Calculated properties

C (carbon), atomically thin sheet by rSCAN -> workfunction 4.32 eV
HfZrTi2O8 (space group Cm), uniaxial [010] strain of -3% by PBEsol -> average volume per atom 13.0 Å3/atom
MnFeO2 (space group I41/amd) by PW91 -> magnetization M 2.14 μB per atom
Hf8C3N3 (space group Cm), Cm ordering, 67% unlike pairs by r²SCAN -> density 13.10 g/cm³, mean NN distance 2.238 Å, a-axis lattice constant 10.30 Å, unit cell dimension b 4.540 Å, length of lattice vector c 9.093 Å, conventional unit-cell parameter β 116.2 deg
InSb (indium monoantimonide) (space group Pa-3) by revPBE -> average volume per atom 34.3 Å3/atom [experiment: InSb (F-43m): volume = 33.85 Å³/atom (diffraction)]
ZrTiN2 (space group P4/mmm), (110) biaxial strain, ε = -1% by PBE -> average volume per atom 10.8 Å3/atom
Zn3CTe (space group Pmmm), P = 16 GPa by LDA -> density of states within about 0.2 eV of the Fermi energy 0.196 states/eV per atom
SnSiO4 (space group F-43m) by RPBE -> electron effective mass m* 0.48 mₑ
LuGe2TaO6 (space group P4/mmm) by LAK -> theoretical direct band gap 0.525 eV
Fe4Mn (space group I4/mmm) by PET-OMat-S (machine-learned potential) -> polycrystalline shear modulus in the Voigt-Reuss-Hill approximation 81.58 GPa, modulus of elasticity (Hill average) 210.2 GPa, elastic constant C11 232.0 GPa, elastic constant C12 131.7 GPa, elastic constant C13 131.1 GPa, elastic constant C33 235.1 GPa
MoSiC2 (space group Ima2) by PBE -> density of states within about 0.4 eV of the Fermi energy 0.487 states/eV per atom, polycrystalline shear modulus in the Voigt-Reuss-Hill approximation 88.87 GPa, modulus of elasticity (Hill average) 233.7 GPa, highest Γ-point phonon frequency of the simulation cell 767.3 cm^-1, energy relative to the ordered R3m structure 59.15 meV/atom
Ga2AlP3 (space group I-4m2) by GW (G0W0@PBE) -> theoretical direct band gap 2.477 eV
Sb2Se5 (diantimony pentaselenide) (space group P21/c) by PBEsol -> electron effective mass m* 0.42 mₑ
Nb2WMoS8 (space group Pmm2), +1% uniaxial strain along [100] by PBE+D3(BJ) -> longest S–neighbour distance in the first coordination sphere 2.463 Å, mean ε_trans -0.168 %
MnFeNi6 (space group Cmmm) by PBEsol -> ΔEf -0.09 eV/atom
TiNbSe2Te2 (space group Pm) by PBEsol -> density of states within about 0.2 eV of the Fermi energy 0.566 states/eV per atom